Simulation summary

We ran r²SCAN on HfMo6P4 (P-6m2) and found that its cell volume per atom is 14.7 A^3/atom.
We ran PBEsol on Co8InSiAl6 (Fmmm) (spin-restricted) and found that its cell volume per atom is 11.6 A^3/atom.
When Pt2Se3 (R-3m) is calculated with rVV10, the cell volume per atom is 20.9 A^3/atom.
When Rb2GeClBr5 (I4mm) (+0.8% (001) biaxial strain) is calculated with r²SCAN, the cell volume per atom is 32.1 A^3/atom.
We ran r²SCAN+SOC on Pb4ZnS2Se3 (R-3m) and found that its cell volume per atom is 25.9 A^3/atom.
We ran PBEsol on RbLiGeF6 (P312) (+3% (11-20) biaxial strain) and found that its cell volume per atom is 16.0 A^3/atom.
We ran EAM (force field) on FeCo2Pt5 (Amm2) and found that its cell volume per atom is 13.4 A^3/atom.
When Y2S2Se (R-3m) is calculated with r²SCAN+D3(BJ), the cell volume per atom is 26.4 A^3/atom.
We ran WC on SrC6 (Pm-3m) and found that its cell volume per atom is 9.2 A^3/atom.
In experiments on SnF4 (I4/mmm), the volume is 13.01 Å³/atom (diffraction). When SnF4 (C2/c) is calculated with vdW-DF-cx, the cell volume per atom is 11.5 A^3/atom.
We ran HSE06 on TiNb4 (C2/m) (+0.8% [100] uniaxial strain) and found that its cell volume per atom is 17.7 A^3/atom.
Experiment gives unstrained BaAl2O4 (P6322) a volume of 14.88 Å³/atom (diffraction). When high-temperature hexagonal BaAl2O4 (+1.2% (0001) biaxial strain) is calculated with PBEsol, the cell volume per atom is 15.1 A^3/atom.
When CaTiO3 (Pnma) is measured, the volume is 11.18 Å³/atom (diffraction). We ran LDA on CaTiO3 (P4/mbm) and found that its cell volume per atom is 10.8 A^3/atom.
We ran PBEsol on Ag2InF5 (Cmcm) (-0.5% biaxial strain in the (010) plane) and found that its cell volume per atom is 17.0 A^3/atom.
When InAl2GaAs2P2 (Cm) is calculated with PBEsol, the cell volume per atom is 22.8 A^3/atom.
When Sr3Cr2C8 (R-3m) is calculated with r²SCAN, the cell volume per atom is 14.8 A^3/atom.
We ran PBEsol on In7GaAs4Bi4 (Pm) (-0.5% [010] uniaxial strain) and found that its cell volume per atom is 32.0 A^3/atom.
When Ga2Al3AsSb4 (Cm) (+2% uniaxial strain along [010]) is calculated with PBEsol, the cell volume per atom is 28.0 A^3/atom.
When Au2CdSiS2Se2 (C2) is calculated with HSE06, the cell volume per atom is 24.2 A^3/atom.
When Ge3SSe3Te2 (P3m1) is calculated with r²SCAN+D3(BJ), the cell volume per atom is 24.0 A^3/atom.
We ran HSE06+D3 on OsHBr2Cl4 (C2/m) and found that its cell volume per atom is 27.1 A^3/atom.
We ran rev-vdW-DF2 on As3S3O2 (I4/mmm) and found that its cell volume per atom is 16.2 A^3/atom.
When Ba2HgAs2 (Cmc21) (-0.8% (001) biaxial strain) is calculated with HSE06, the cell volume per atom is 32.4 A^3/atom.
Experimentally, CoSi2 (Fm-3m) has a volume of 12.87 Å³/atom (diffraction). We ran GFN1-xTB (tight binding) on CoSi2 (P6/mmm) and found that its cell volume per atom is 13.3 A^3/atom.
We ran rVV10 on C3H7PO2 (P-1) (external pressure of 4 GPa) and found that its cell volume per atom is 8.2 A^3/atom.
When ZrMoSn2S8 (C2/m) (-2.4% [100] uniaxial strain) is calculated with r²SCAN, the cell volume per atom is 23.0 A^3/atom.
When unstrained Ag2GeS3 (Cmc21) is measured, the volume is 22.06 Å³/atom (diffraction). We ran SOGGA on Ag2GeS3 (Cmc21) (-2.4% [010] uniaxial strain) and found that its cell volume per atom is 21.1 A^3/atom.
We ran PBEsol on BaIrAlO6 (P312) and found that its cell volume per atom is 14.2 A^3/atom.
We ran OFR2 on NiCu2Al3 (P4/mmm) and found that its cell volume per atom is 12.4 A^3/atom.
We ran PBEsol on V2MnIr9 (P4/mmm) (remark: not the ground state) and found that its cell volume per atom is 13.6 A^3/atom.
As measured, C6H4Br2O2Se (Pc) at ambient pressure has a volume of 13.96 Å³/atom (120 K, diffraction). We ran r²SCAN+D3(BJ) on C6H4Br2O2Se (Pc) (at 1.5 GPa) and found that its cell volume per atom is 12.6 A^3/atom.
When SrCd2As2 (P-3m1) (+1.6% uniaxial strain along [0001]) is calculated with r²SCAN, the cell volume per atom is 26.2 A^3/atom.